DFT results

According to r²SCAN, Cu₂O in Pn-3m (under biaxial strain of +3% in the (110) plane) has a theoretical density of 6.182 g/cm3, a mean NN distance of 1.844 Å, a shortest O–X distance (X in the first shell) of 1.841 Å, a longest O bond length in the first coordination shell of 1.850 Å and a (110) out-of-plane strain of -5.338 %. In the lab, unstrained Cu2O (cubic, Pn-3m) shows a density of 6 g/cm³.
At the MACE-MPA-0+D3(BJ) (machine-learned potential) level, BiYO₂I₂ in P4mm shows a modulus of rigidity (Hill average) of 24.13 GPa, a Young's modulus (Voigt–Reuss–Hill average) of 59.39 GPa, an elastic constant C11 of 113.3 GPa, an elastic constant C12 of 34.01 GPa, an elastic constant C13 of 13.87 GPa and an elastic constant C33 of 36.93 GPa.
At the PBEsol level, AlLiNaKH₆ in F-43m shows a mean clamped-ion dielectric constant of 3.741, an orientationally averaged refractive index in the long-wavelength limit of 1.934 and a birefringence n∥ − n⊥ relative to the optic axis of 0.000.
At the PBEsol level, ordered Cd₀.₂₅Mg₀.₇₅O in Cmmm (remark: doubtful) shows a harmonic average of the effective mass of holes over crystal directions of 1.355 m₀.
According to PBEsol, VNbSc₂O₇ in Cm has a lowest optical phonon frequency at Γ (imaginary shown as negative) of 88.45 cm-1.
According to PBEsol, alpha-Ti in P63/mmc (+2% uniaxial strain along [0001]) has an ab-plane electron-phonon resistivity at 300 K of 48.03 μΩ-cm, a phonon contribution to the c-axis resistivity at 300 K of 43.93 μΩ-cm, an electron-phonon coupling constant λ of 0.540 and an electronic MFP λe (T = 300 K) of 2.821 nm. Experiment gives unstrained Ti (P63/mmc) a resistivity of 45.35 μΩ cm (single crystal, in the basal plane, 273 K) and a resistivity of 48 μΩ cm (single crystal, along c, 273 K). Experiment gives unstrained Ti (hcp, P63/mmc) an electron–phonon coupling constant of 0.38.
According to SOGGA, SnB2TiSe6 in R-3 (remark: without LO-TO splitting) has a highest optical phonon frequency at Γ of 715 cm-1.
At the PBEsol level, ZnCsSbBr₆ in P312 shows an average volume per atom of 37.9 Å³/atom.
According to PBEsol, HfCa₆S₈ in Fm-3m (remark: without LO-TO splitting) has a highest optical phonon frequency at Γ of 303 cm-1.
At the HSE06 level, In7AlP8 in F-43m shows an average volume per atom of 25.0 Å³/atom.
According to PBEsol, B₇AlN₈ in P3m1 has a calculated band-gap energy of 2.85 eV.
At the PET-OMat-S (machine-learned potential) level, HgAg₄Sr in P-6m2 shows an average volume per atom of 23.4 Å³/atom.
At the r²SCAN level, VNb₄C₂N₃ in P-6m2 shows an average volume per atom of 10.7 Å³/atom.
According to PET-OMAD-S (machine-learned potential), SrAuCuSi2 in I-4m2 (+1.6% uniaxial strain along [001]) has a lowest optical phonon frequency at Γ (imaginary shown as negative) of 73.19 cm-1.
At the HSE06 level, PtSn₂HfS₈ in C2/m (under biaxial strain of +1.5% in the (100) plane) shows an average volume per atom of 23.1 Å³/atom.
At the Stillinger-Weber (force field) level, ordered Cd₀.₇₅Zn₀.₂₅S in R3m shows an average volume per atom of 23.4 Å³/atom.
At the HSE06 level, AlIn3P2AsSb in P1 shows a ΔEf of -0.36 eV per atom.
According to r²SCAN, ZnLaAs in P3m1 has an electronic DOS in a window of about ±0.2 eV centered on the Fermi energy of 0.061 states/eV per atom.
At the PBEsol level, AlAuTa in P6₃/mmc shows a lowest optical phonon frequency at Γ (imaginary shown as negative) of 64.33 cm-1.
At the BEEF-vdW level, GeSn₂Se₂Te in P3m1 shows an average volume per atom of 30.1 Å³/atom.
According to LDA (VWN), VTe₂ in P-3m1 has an electronic DOS in a window of about ±0.2 eV centered on the Fermi energy of 0.942 states/eV per atom, a ⟨vF⟩ of 1.956 10⁵ m/s, a spin polarisation near the Fermi level of 49.32 % and a largest single-site spin moment (m_max) of 1.140 μB.
At the HSE06 level, Sn4CGe3 in P-4m2 shows an electronic DOS in a window of about ±0.2 eV centered on the Fermi energy of 0.038 states/eV per atom.
At the PBEsol level, K2Cd2SPo2 in C2/m shows a calculated band-gap energy of 0.85 eV.
According to PBEsol+SOC, diamond-cubic Ge in Fd-3m has an average volume per atom of 23.2 Å³/atom. Experimentally, it has a volume of 22.64 Å³/atom (298 K, diffraction).